[DFT-PBEsol] ordered In0.6Al0.4P (I-4m2), (001) plane strained biaxially by +2%: hole effective mass (harmonic mean over directions) = 0.222 m_0, ΔE vs. the undeformed cell = 5.598 meV atom⁻¹, mean in-plane stress σ_∥ (positive = tensile) = 1.903 GPa
[DFT-HSE06] Mo2S3Te (P3m1), -0.5% uniaxial strain along [11-20]: computed bandgap = 0.6 eV
[DFT (LDA)] Fe4As (Pm-3m): average DOS within approximately ±0.2 eV of the Fermi level = 1.334 states/eV per atom, maximum site-projected spin moment = 3.163 μ_B
[DFT (LDA)] ordered CrS0.5Se0.5 (P4mm), lattice parameters set to Fe2SSe values (remark: doubtful): magnetic moment = 0.2 μB per atom
[DFT-PBEsol] lithium calcium orthosilicate (I-42m), at 10 GPa: computed bandgap = 5.9 eV
[DFT-r2SCAN] ordered Ag2S0.5Te0.5 (R-3m): formation energy per atom = 0.0 eV per atom
[DFT-PBE] MoNiSi (F-43m): average DOS within approximately ±0.2 eV of the Fermi level = 0.980 states/eV per atom, mean Fermi velocity ⟨v_F⟩ = 2.078 10⁵ m/s, spin polarization near the Fermi level = 22.08 %, maximum site-projected spin moment = 0.967 μ_B
[DFT-PBE] ordered Al0.5Ga0.5N (P3m1): Hill shear modulus = 112.1 GPa, isotropic Young's modulus in the Voigt–Reuss–Hill (VRH) scheme = 279.4 GPa, C11 = 348.9 GPa, C12 = 119.7 GPa, C13 = 86.25 GPa
[DFT (LDA)] FeSi-type manganese silicide (remark: doubtful): atomic volume = 11 Å³/atom; vs experimental value: volume = 11.82 Å³/atom (diffraction)
[rev-vdW-DF2] VGe2As (R3m): atomic volume = 19 Å³/atom
[DFT-r2SCAN] TiW (P4/mmm): average DOS within approximately ±0.2 eV of the Fermi level = 0.869 states/eV per atom, mean Fermi velocity ⟨v_F⟩ = 5.093 10⁵ m/s, spin polarization near the Fermi level = 1.16 %, maximum site-projected spin moment = 0.654 μ_B
[SevenNet-0 (machine-learned potential)] rutile vanadium(IV) oxide (P4_2/mnm): atomic volume = 10 Å³/atom; vs experimental value: volume = 9.77 Å³/atom (diffraction)